Simulation summary

Calculations on Na2CdSiSe4 (I-42m) with PET-MAD-S 1.6 (machine-learned potential) yield an atomic volume of 28.0 Å3/atom.
Calculations on RbLiGeF6 (P312) (+3% biaxial strain in the (11-20) plane) with PBEsol+D3 yield an atomic volume of 15.5 Å3/atom.
With AM05, we obtain for Pd4Pt2ZrHf (P4/mmm, no. 123) ((110) in-plane biaxial strain of -0.8%) (remark: doubtful: the average over energy may be far from the value at the Fermi level itself, and can even change the other way) a mean density of states in a window of roughly ±0.2 eV centred on EF of 0.278 states/eV per atom.
With PBEsol, we obtain for Zr3Pt4Sb4 (I-42m) an electron band mass of 0.35 m0.
Calculations on OsCs3S4 (I4/mmm, no. 139) with PBEsol yield a ΔEf of -0.56 eV atom⁻¹.
Calculations on SnLa2I2 (R-3m, no. 166) with CAM-B3LYP yield a computed electronic band gap of 3.47 eV.
Calculations on CuCo3Ni2 (Amm2) with r2SCAN yield a mean density of states in a window of roughly ±0.2 eV centred on EF of 0.915 states/eV per atom, a spin polarization near EF of -69.62 % and a max. atomic spin moment ms of 1.981 Bohr magnetons.
With HSE06, we obtain for AgSrAs (P-6m2, no. 187) an elastic stiffness c33 of 85.04 GPa, an elastic stiffness c44 of 19.12 GPa, a Poisson's ratio (Hill) of 0.263, a speed of sound (longitudinal, polycrystalline) of 3.947 km s⁻¹, a transverse sound velocity vt of the polycrystalline aggregate of 2.239 km s⁻¹ and a Debye temperature from elastic constants of 251.7 K. In the lab, AgSrAs (P63/mmc) shows a Debye temperature of 220 K (single crystal, calorimetric, low-temperature Cp/T fit with T^3 and T^5 terms).
With LDA, we obtain for Al3WTi2Sc2 (I-4m2, no. 119) (remark: doubtful: it includes the strain energy of another functional's geometry) a ΔEf of -0.31 eV atom⁻¹.
Calculations on ZnPd4Sr2Ge3 (P-4m2, no. 115) (at the lattice parameters of Sr2Pd4ZnSi3) with r2SCAN yield a bulk modulus B0 of 115 GPa.
Calculations on Ni2GeO4 (Fd-3m) with LDA+SOC yield a magnetization M of 0.57 μ_B/atom.
With HSE06, we obtain for AlAgTi (P63/mmc, no. 194) a computed electronic band gap of 0.00 eV.
With HSE06, we obtain for SrIrNi (Imma) (-0.8% uniaxial strain along [100]) an atomic volume of 17.8 Å3/atom.
Calculations on Au2Cr (I4/mmm, no. 139) (under uniaxial strain of +2.4% in the [001] direction) with PBEsol (remark: doubtful) yield a magnetocrystalline anisotropy energy E_MCA (positive favors an easy axis) of 0.089 meV per atom and a magneto-crystalline anisotropy energy (MAE) per volume (positive values favour an easy axis) of 0.878 MJ/m³.
Calculations on Ba2KO6Cl (R-3m, no. 166) with PBEsol yield a bulk modulus B0 of 93 GPa.
With HSE06, we obtain for TaRu3 (Pm-3m) a bulk modulus B0 of 315 GPa.
Calculations on BaIrGeO6 (P312) (+1% biaxial strain in the (0001) plane) with N12 yield a mean density of states in a window of roughly ±0.2 eV centred on EF of 0.445 states/eV per atom, a spin polarization near EF of 44.47 %, a max. atomic spin moment ms of 1.237 Bohr magnetons, an elastic strain energy of 2.031 meV per atom and an average in-plane stress (tensile positive) of 2.539 GPa.
With HSE06+D3, we obtain for IAtCl2 (P-1, no. 2) a computed direct band gap of 1.507 eV.
Calculations on Ga6InSb5As2 (R3m, no. 160) ((0001) in-plane biaxial strain of -3%) with r2SCAN yield a mean density of states in a window of roughly ±0.4 eV centred on EF of 0.030 states/eV per atom, an elastic strain energy of 21.86 meV per atom and an average in-plane stress (tensile positive) of -4.318 GPa.
With HSE06, we obtain for AgSrBaSb (F-43m, no. 216) a computed direct band gap of 0.916 eV and a median of the energy distribution of optical transitions of 1.224 eV.
Calculations on MnCdSe2 (Cm, no. 8) (+1.6% (001) biaxial strain, out-of-plane dimension fixed) with PET-OMat-S (machine-learned potential) yield an elastic strain energy of 4.530 meV per atom and an average in-plane stress (tensile positive) of 1.590 GPa.
Calculations on C8H12 (C2/c) (at 2 GPa) with TASK yield an electron band mass of 1.25 m0.
With SevenNet-l3i5+D3(BJ) (machine-learned potential), we obtain for C12H14Cl2N2O8 (P-1, no. 2) a ΔEf of -0.13 eV atom⁻¹.
Calculations on Ga2Fe6N (P4/mmm, no. 123) (+2.4% (001) biaxial strain, out-of-plane dimension fixed) with PBEsol yield an average nearest-neighbour interatomic distance of 2.180 Å, a shortest Ga nearest-neighbour distance of 2.571 Å and a first-shell Ga bond distance (max.) of 2.684 Å.